* Co₁₀NdSi₂ (P4/nmm): DFT (PBE) V/N 12.3 A^3/atom
* In₃NPAs (P3m1): PET-MAD-S 1.6 (machine-learned potential) V/N 22.9 A^3/atom
* Al₅As₃Sb₂ (Imm2): DFT (PBE) V/N 26.1 A^3/atom
* L12 PtAu3 (Pm-3m), +1% uniaxial strain along [111]: MACE-MPA-0 (machine-learned potential) V/N 17.5 A^3/atom
* B2 nickel monoaluminide: revPBE V/N 12.3 A^3/atom [lab value: volume = 11.96 Å³/atom (diffraction)]
* CuCs₂F₆ (Fm3̄m), uniaxially strained by -3% along [111]: vdW-DF-cx (remark: doubtful) V/N 18.1 A^3/atom [lab value: unstrained CuCs2F6 (Fm-3m): volume = 19.41 Å³/atom (diffraction)]
* ZrMnO₃ (R3̄): PET-OMat-S (machine-learned potential) V/N 12.7 A^3/atom
* Ge₄SSe₂Te (Pm): rev-vdW-DF2 V/N 24.1 A^3/atom
* ZnCd₂Pt (P4/mmm), uniaxially strained by +2% along [001]: SevenNet-l3i5 (machine-learned potential) V/N 18.3 A^3/atom
* HgSiN₂ (P3m1): DFT (r2SCAN) V/N 12.3 A^3/atom
* TiN (titanium nitride), uniaxially strained by +1% along [111]: GFN1-xTB (tight binding) V/N 9.2 A^3/atom [lab value: unstrained TiN (Fm-3m): volume = 9.49 Å³/atom (diffraction)]
* Co₂Mn₂N (P4/mmm), (110) biaxial strain, ε = +1%: DFT (PBEsol) V/N 10.2 A^3/atom
* Al₃InO₆ (R32), (0001) biaxial strain, ε = +1%: DFT (PBEsol) V/N 9.6 A^3/atom
* Mg₃FeS₈ (R3̄): DFT (PBEsol) V/N 16.8 A^3/atom
* Ni₂ZnO₄ spinel, (111) biaxial strain, ε = -2%: DFT (PBEsol) V/N 9.5 A^3/atom
* ScLaS₃ (Pnma), (010) biaxial strain, ε = -2.25%: PET-MAD-S 1.6 (machine-learned potential) V/N 22.4 A^3/atom
* SnSi₅C₆ (P3m1), (0001) biaxial strain, ε = -0.8%: DFT (PBEsol) V/N 11.1 A^3/atom
* half-Heusler yttrium platinum antimonide: revTPSS V/N 23.4 A^3/atom [lab value: volume = 23.05 Å³/atom (diffraction)]
* GaPtLi₂ (F4̄3m): DFT (PBEsol) V/N 13.6 A^3/atom [lab value: volume = 13.97 Å³/atom (diffraction)]
* TiZrHfSe₆ (P3m1): DFT (PBEsol) V/N 20.4 A^3/atom
* GaAs (gallium arsenide), (110) biaxial strain, ε = +1.2%: GFN1-xTB (tight binding) V/N 24.5 A^3/atom [lab value: unstrained GaAs (F-43m): volume = 22.59 Å³/atom (diffraction)]
* Zn₂CdSb₂ (P3̄m1): DFT (r2SCAN) V/N 24.1 A^3/atom
* NbW (Pm3̄m), P = 16 GPa: DFT (LDA) V/N 15.2 A^3/atom
* InAgB₄C₄ (P2/m): PET-MAD-S 1.6 (machine-learned potential) V/N 10.8 A^3/atom